{"compound": "SnSb (tin antimonide)", "space_group": "P4/mmm, No. 123", "method": "PET-OMAD-S (machine-learned potential)", "enthalpy of formation [eV atom⁻¹]": -0.03}
{"compound": "γ-TaNO", "system": "(001) biaxial strain, ε = +0.8%", "method": "DFT (PBEsol)", "calculated energy band gap [eV]": 2.18, "measured": "unstrained TaNO (C2/m): band gap 2.03 eV (powder, optical)"}
{"compound": "ZnSO4 (zinc sulphate)", "space_group": "F-43m, No. 216", "system": "under an applied pressure of 3 GPa", "method": "DFT (PBEsol)", "minimum optical phonon frequency ω_min at the Γ point (imaginary modes negative) [cm-1]": -150.6}
{"compound": "SnSi5C6", "space_group": "P3m1", "method": "PET-OMat-S (machine-learned potential)", "cell volume per atom [Å3/atom]": 11.4}
{"compound": "SrCaRu2O6", "space_group": "I-42m, No. 121", "method": "HSE06 hybrid DFT", "net magnetic moment μ [Bohr magnetons per atom]": 0.40}
{"compound": "RbCl (rubidium chloride)", "space_group": "Pm-3m, No. 221", "system": "(111) biaxial strain, ε = +2%", "method": "r2SCAN meta-GGA", "calculated lowest direct bandgap [eV]": 5.395, "measured": "unstrained RbCl (rocksalt, Fm-3m): band gap 8.2 eV (80 K, direct, Γ15(3/2)-Γ1 interband threshold, optical absorption)"}
{"compound": "MnNi2V2O8", "space_group": "Cmce, No. 64", "method": "r2SCAN meta-GGA", "net magnetic moment μ [Bohr magnetons per atom]": 0.69}
{"compound": "Sn2GeSiO8", "space_group": "P3m1, No. 156", "method": "DFT (PBEsol)", "effective mass of electrons [m_e]": 0.37}
{"compound": "Ga5AlN6", "space_group": "R3, No. 146", "system": "uniaxial ε_[0001] = +1%, ε⊥ = 0", "method": "DFT (PBEsol)", "reciprocal of the direction-averaged inverse hole effective mass [m_e]": 0.512, "total energy per atom referenced to zero strain [meV per atom]": 1.264, "uniaxial stress (tension positive) [GPa]": 3.768}
{"compound": "galena (lead(II) sulfide)", "system": "under an applied pressure of 2 GPa", "method": "AM05", "cell volume per atom [Å3/atom]": 25.6, "measured": "PbS (Fm-3m) at ambient pressure: volume 25.86 Å³/atom (120 K, diffraction)"}
{"compound": "ordered Al1.5Ga0.5O3", "space_group": "Cm, No. 8", "system": "-4.5% biaxial strain in (010), no Poisson relaxation", "method": "DFT (PBEsol)", "remark": "without LO-TO splitting", "maximum zone-center phonon frequency (no LO-TO splitting) [cm-1]": 899}
{"compound": "cassiterite (stannic oxide)", "method": "revPBE", "cell volume per atom [Å3/atom]": 13.2, "measured": "volume 11.97 Å³/atom (diffraction)"}
{"compound": "PbGeSe3", "space_group": "P3m1, No. 156", "system": "(0001) biaxial strain, ε = -3%", "method": "rVV10", "cell volume per atom [Å3/atom]": 25.7}
{"compound": "InGaAl2O6", "space_group": "Cm", "system": "-0.5% biaxial strain in the (001) plane", "method": "HSE06@PBE", "calculated energy band gap [eV]": 4.53}
{"compound": "2H-copper indium oxide", "space_group": "P63/mmc, No. 194", "system": "(0001) biaxial strain, ε = +3.6%", "method": "GW (G0W0@PBE)", "calculated lowest direct bandgap [eV]": 1.469}
{"compound": "SnSi3C4", "space_group": "P-43m", "method": "DFT (PBE)", "calculated energy band gap [eV]": 1.76}
{"compound": "NaScNb2O6", "space_group": "P4/mmm, No. 123", "method": "MACE-MPA-0 (machine-learned potential)", "minimum optical phonon frequency ω_min at the Γ point (imaginary modes negative) [cm-1]": -274.4}
{"compound": "LaZrNO2", "space_group": "Pmma, No. 51", "method": "SevenNet-0 (machine-learned potential)", "remark": "without LO-TO splitting", "maximum zone-center phonon frequency (no LO-TO splitting) [cm-1]": 847}
{"compound": "Th2Ag", "space_group": "I4/mcm, No. 140", "method": "DFT-LDA", "density of states within about 0.2 eV of the Fermi energy [states/eV per atom]": 1.332}
{"compound": "YLaSi2O7", "space_group": "C2", "method": "r2SCAN meta-GGA", "cell volume per atom [Å3/atom]": 13.7}
{"compound": "Cr2Fe2C", "space_group": "P4/mmm, No. 123", "method": "MACE-MPA-0 (machine-learned potential)", "remark": "without LO-TO splitting", "maximum zone-center phonon frequency (no LO-TO splitting) [cm-1]": 663}
{"compound": "ordered Sn0.1Ge0.8Si0.1", "space_group": "Cm, No. 8", "method": "DFT (PBEsol)", "bulk modulus [GPa]": 64}
{"compound": "LaAu", "space_group": "Cmcm, No. 63", "method": "r2SCAN meta-GGA", "remark": "without LO-TO splitting", "maximum zone-center phonon frequency (no LO-TO splitting) [cm-1]": 121}
{"compound": "GeSi3", "space_group": "P2/m", "system": "+0.8% biaxial strain in the (001) plane", "method": "DFT (PBEsol)", "unit-cell edge length a [Å]": 6.441, "b-axis lattice constant [Å]": 3.909, "c lattice constant [Å]": 6.667, "density [g/cc]": 3.104, "mean nearest-neighbour distance [Å]": 2.366, "minimum first-shell distance around Ge [Å]": 2.397}